WMo2S6 in P3m1 by GFN1-xTB (tight binding) (remark: doubtful: it relaxed to a cell whose proportions differ from the given one's by over 8%) -> volume per atom 17.3 Å^3/atom
Al4Ga3As7 in R3m, R3m order with 29% unlike pairs by DFT-LDA (remark: doubtful: it includes the strain energy of another functional's geometry) -> E_f -0.41 eV per atom
In2GaNAs2 in P3m1, at p = 1.5 GPa by DFT (PBE) -> average DOS within approximately ±0.2 eV of the Fermi level 0.182 states/eV per atom
orthorhombic nickel germanide in Pnma, ε = +2.4% along [100], all other strain components zero by DFT-LDA -> average DOS within approximately ±0.2 eV of the Fermi level 0.312 states/eV per atom
Bi2Te2O, 2D form by HSE06@PBE -> calculated lowest direct bandgap 1.828 eV
ZnHfO3 in R3c, +2% biaxial strain in the (11-20) plane by SevenNet-l3i5 (machine-learned potential) -> volume per atom 12.2 Å^3/atom
vanadium monoxide in I-4m2, at the lattice parameters of FeO by DFT-LDA -> total magnetic moment per atom 0.00 μB per atom
Y2GaAlN4 in P3m1, at p = 3 GPa by SevenNet-0 (machine-learned potential) -> volume per atom 14.8 Å^3/atom
zirconium disulfide in Fm-3m by DFT (PBE) -> lowest zone-center optical phonon frequency (negative if imaginary) 137.4 cm-1
Cs4NiGe2O7 in P-1 by PBE+U -> volume per atom 23.1 Å^3/atom
CoFe in Imma by MACE-MPA-0 (machine-learned potential) -> volume per atom 11.6 Å^3/atom [experimental value: CoFe (Pm-3m): volume = 11.66 Å³/atom (diffraction)]
SiSn in P6_3mc, (0001) in-plane biaxial strain of +0.5% by DFT-LDA -> lowest zone-center optical phonon frequency (negative if imaginary) 41.63 cm-1